First-principles data

When rock-salt SnS [Fm-3m] is calculated with GGA-PBEsol, the modulus of rigidity (Hill average) is 32.38 GPa, the Hill Young's modulus EH is 83.06 GPa, the elastic stiffness coefficient c11 is 156.1 GPa, the elastic stiffness coefficient c12 is 17.36 GPa, the elastic stiffness coefficient c44 is 18.36 GPa and the polycrystalline Poisson's ratio ν (Hill average) is 0.282. In experiments on SnS (Pnma), the shear modulus is 23.11 GPa (polycrystal, 97% dense, ultrasonic speeds), the Young's modulus is 39.6 GPa (ultrasonic pulse echo) and the Poisson's ratio is 0.37 (ultrasonic pulse echo).
We ran PET-MAD-S 1.6 (machine-learned potential) on Ga2Al2SbAs3 [R3m] and found that its modulus of rigidity (Hill average) is 37.03 GPa, its Hill Young's modulus EH is 92.42 GPa, its elastic stiffness coefficient c11 is 117.4 GPa, its elastic stiffness coefficient c12 is 36.23 GPa, its elastic stiffness coefficient c13 is 29.31 GPa and its elastic stiffness coefficient c33 is 125.4 GPa.
We ran GGA-PBEsol on B2NP [R3m] and found that its modulus of rigidity (Hill average) is 186.9 GPa, its Hill Young's modulus EH is 437.8 GPa, its elastic stiffness coefficient c11 is 441.6 GPa, its elastic stiffness coefficient c12 is 96.22 GPa, its elastic stiffness coefficient c13 is 80.35 GPa and its elastic stiffness coefficient c33 is 616.3 GPa.
We ran MACE-MPA-0 (machine-learned potential) on Cu3AgO2 [R-3m] and found that its modulus of rigidity (Hill average) is 5.11 GPa, its Hill Young's modulus EH is 14.98 GPa, its highest Γ-point phonon frequency of the simulation cell is 587.0 cm-1, its polycrystalline Poisson's ratio ν (Hill average) is 0.465, its polycrystalline longitudinal elastic wave velocity vl is 3.534 km s⁻¹ and its vt (polycrystal) is 0.901 km s⁻¹.
We ran SevenNet-0+D3(BJ) (machine-learned potential) on In4Al2N4AsP [Cm] and found that its modulus of rigidity (Hill average) is 25.61 GPa, its Hill Young's modulus EH is 69.94 GPa, its highest Γ-point phonon frequency of the simulation cell is 547.5 cm-1, its E_mix (ref. In2AlN2P and In2AlN2As, both Cm) is 8.781 meV per atom, its polycrystalline Poisson's ratio ν (Hill average) is 0.365 and its HV (empirical estimate) is 3.868 GPa.
When Sc2TaNbO8 [P2] is calculated with GGA-PBE, the modulus of rigidity (Hill average) is 68.28 GPa, the Hill Young's modulus EH is 180.9 GPa, the highest Γ-point phonon frequency of the simulation cell is 795.7 cm-1, the E_mix (ref. ScTaO4 and ScNbO4, both P2/c) is 0.004 meV per atom, the polycrystalline Poisson's ratio ν (Hill average) is 0.325 and the polycrystalline longitudinal elastic wave velocity vl is 6.792 km s⁻¹.
We ran PET-MAD-S 1.6 (machine-learned potential) on ZrTiSi2 [Pmn2_1] and found that its modulus of rigidity (Hill average) is 91.01 GPa and its Hill Young's modulus EH is 222.0 GPa.
We ran SevenNet-l3i5 (machine-learned potential) on TiGeSi2N4O2 [P1] and found that its modulus of rigidity (Hill average) is 57.62 GPa, its Hill Young's modulus EH is 146.8 GPa, its highest Γ-point phonon frequency of the simulation cell is 1005 cm-1, its polycrystalline Poisson's ratio ν (Hill average) is 0.274, its polycrystalline longitudinal elastic wave velocity vl is 7.524 km s⁻¹ and its vt (polycrystal) is 4.199 km s⁻¹.
When Mg5Al2 [C2/m] is calculated with PET-MAD-S 1.6 (machine-learned potential), the modulus of rigidity (Hill average) is 24.78 GPa, the Hill Young's modulus EH is 63.18 GPa, the highest Γ-point phonon frequency of the simulation cell is 323.8 cm-1, the polycrystalline Poisson's ratio ν (Hill average) is 0.275, the polycrystalline longitudinal elastic wave velocity vl is 6.359 km s⁻¹ and the vt (polycrystal) is 3.544 km s⁻¹.
We ran SevenNet-l3i5 (machine-learned potential) on V2CrFe [P4/mmm] and found that its modulus of rigidity (Hill average) is 56.56 GPa, its Hill Young's modulus EH is 148.8 GPa, its elastic stiffness coefficient c11 is 251.2 GPa, its elastic stiffness coefficient c12 is 115.0 GPa, its elastic stiffness coefficient c13 is 83.39 GPa and its elastic stiffness coefficient c33 is 176.3 GPa.
When ScInAl4N6 [Cm] is calculated with PET-OMAD-S+D3(BJ) (machine-learned potential), the modulus of rigidity (Hill average) is 81.67 GPa, the Hill Young's modulus EH is 212.6 GPa, the highest Γ-point phonon frequency of the simulation cell is 773.0 cm-1, the E_mix (ref. InAl2N3 and ScAl2N3, both Cm) is 0.709 meV per atom, the polycrystalline Poisson's ratio ν (Hill average) is 0.302 and the polycrystalline longitudinal elastic wave velocity vl is 8.259 km s⁻¹.
We ran GGA-PBE on KNa2AuO [P4/mmm] and found that its modulus of rigidity (Hill average) is 18.65 GPa, its Hill Young's modulus EH is 46.17 GPa and its highest Γ-point phonon frequency of the simulation cell is 332.8 cm-1.